* Al4YN5 in C2/m: r²SCAN hole effective mass m_h* harmonically averaged over directions 0.514 m₀
* K3Cl2Br in P-3m1, under biaxial strain of -2% in the (0001) plane: CHGNet 0.3.0 (machine-learned potential) (remark: without LO-TO splitting) highest phonon wavenumber at q = 0 (without LO–TO splitting) 120 cm^-1
* Al3Ga2AsSb4 in Imm2: PBE+D3 calculated smallest valence-to-conduction band gap at the same k-point 0.572 eV
* CoSi in F-43m: LDA (remark: doubtful: it includes the strain energy of another functional's geometry) E − E(P213) 1113 meV atom⁻¹
* SnSi5C6 in P3m1: LAK hole effective mass m_h* harmonically averaged over directions 0.631 m₀
* cubic lanthanum aluminate, under biaxial strain of -1% in the (111) plane: r²SCAN m_e* 0.55 m₀
* AuAgBa2P2 in P-6m2: LDA average volume per atom 24 Å³/atom
* YDy in R-3m: PET-OMat-S (machine-learned potential) bulk modulus B 37 GPa
* LaVN2Br2 in Pmm2: PBE+D3(BJ) average volume per atom 21 Å³/atom
* AlGaIn2O6 in Cm, under biaxial strain of -1.2% in the (100) plane: r²SCAN average volume per atom 11 Å³/atom
* Si11GeN16 in P1, +2% [001] uniaxial strain: GFN1-xTB (tight binding) average volume per atom 12 Å³/atom
* AgNiAl2 in R3m: GGA-PBEsol ρλ perpendicular to the c-axis 9.877 10⁻¹⁶ Ω m², ρ × λ parallel to the c axis 10.76 10⁻¹⁶ Ω m²
* Ge2Si2C in R3m, under biaxial strain of -2% in the (0001) plane: GGA-PBEsol lattice constant a 3.525 angstrom, lattice parameter c 45.80 angstrom, mass density 4.315 g/cm³, mean NN distance 2.104 angstrom, d_min(Si–first shell) 1.898 angstrom, distance from Si to its farthest first-shell neighbor 2.339 angstrom
* Zn3CdTe4 in Cm, under biaxial strain of -0.75% in the (001) plane: GLLB-SC m_e* 0.10 m₀
* cobalt monoboride (CoB) in Pnma, +2% [100] uniaxial strain, lateral dimensions fixed: GGA-PBEsol uniaxial stress (tension positive) 8.367 GPa
* rock-salt scandium nitride: LDA (remark: without LO-TO splitting) highest phonon wavenumber at q = 0 (without LO–TO splitting) 318 cm^-1 [measured: ScN (Fm-3m): highest zone-centre phonon = 340.7 cm⁻¹ (film, spectroscopic ellipsometry)]
* rock-salt cadmium telluride in Fm-3m, -0.75% [110] uniaxial strain: r²SCAN electronic density of states near the Fermi level (within about 0.2 eV) 0.339 states/eV per atom, average Fermi velocity 5.101 10⁵ m/s, energy relative to the unstrained structure 0.297 meV atom⁻¹, uniaxial stress (tension positive) -0.404 GPa
* sodium chloride (NaCl), +1.5% [111] uniaxial strain: PET-OMat-S (machine-learned potential) average volume per atom 23 Å³/atom [measured: unstrained NaCl (Fm-3m): volume = 22.42 Å³/atom (295 K, diffraction)]
* inverse spinel magnesium gallate in Imma, -1.6% [010] uniaxial strain: HSE06@PBE calculated energy gap 4.5 eV
* HgSr2H6 in I4/mmm: PET-OMAD-S (machine-learned potential) (remark: without LO-TO splitting) highest phonon wavenumber at q = 0 (without LO–TO splitting) 1371 cm^-1
* In3AlGa2P6 in P31m: PBE+D4 m_e* 0.13 m₀
* Sn8AuPd in C222, -3% [010] uniaxial strain: LDA calculated energy gap 0.0 eV
* Al2GaInN4 in I-4, under 2.5 GPa pressure: r²SCAN calculated energy gap 2.6 eV
* AlBP2 in Pm, +1% uniaxial strain along [001]: LDA m_e* 0.36 m₀
* TaNb2TiC4 in P2/m: GGA-PBE formation energy from the elements -0.7 eV per atom
* CoPtIr2Si4 in Pm: MACE-MPA-0 (machine-learned potential) softest optical mode frequency at q = 0 (negative if unstable) 72.48 cm^-1
* Co2WSi in Fm-3m: SevenNet-l3i5 (machine-learned potential) formation energy from the elements -0.2 eV per atom
* ZrSnPb2O6 in P4/mmm: rSCAN calculated smallest valence-to-conduction band gap at the same k-point 2.929 eV
* YGe2SbTe5 in P3m1, 40% unlike-species pairs, P3m1 ordering: rVV10 average volume per atom 32 Å³/atom
* MoWN2 in P3m1, 6% unlike-species pairs, P3m1 ordering: r²SCAN average volume per atom 10 Å³/atom
* Ti3Hf2N5 in R-3m, under biaxial strain of +2% in the (0001) plane: CHGNet 0.3.0 (machine-learned potential) average volume per atom 11 Å³/atom
* gallium nitride (GaN): GGA-PBE average volume per atom 12 Å³/atom [measured: volume = 11.52 Å³/atom (diffraction)]